Within PBE, aluminum antimonide (Immm) is found to have a V/N of 23.3 A^3/atom. As measured, AlSb (F-43m) has a volume of 28.86 Å³/atom (diffraction).
A15 V3Pb (under uniaxial strain of +0.8% in the [111] direction) was studied in SevenNet-0 (machine-learned potential), where its V/N equals 15.9 A^3/atom. In experiments on unstrained V3Pb (Pm-3n), the volume is 15.04 Å³/atom (diffraction).
Ge2PbSiN4 (I-4) was studied in r²SCAN, where its V/N equals 13.5 A^3/atom.
Within PBE, Mg2ZnO3 (Immm) (biaxial ε_∥ = -2%, (010) plane) is found to have a V/N of 9.6 A^3/atom.
Ge2Si3 (C2/m) was studied in Tersoff (force field), where its V/N equals 21.0 A^3/atom.
Within LDA, ZrTiSe4 (P2/m) (biaxial ε_∥ = -0.5%, (100) plane) is found to have a V/N of 21.7 A^3/atom. In the lab, unstrained ZrTiSe4 (P2/m) shows a volume of 23.13 Å³/atom (diffraction).
Within rev-vdW-DF2, B2 ScCd (Pm-3m) is found to have a V/N of 21.8 A^3/atom.
Within PBEsol, Hf2CN (P4/mmm) (biaxial ε_∥ = -1.6%, (001) plane) is found to have a V/N of 11.5 A^3/atom.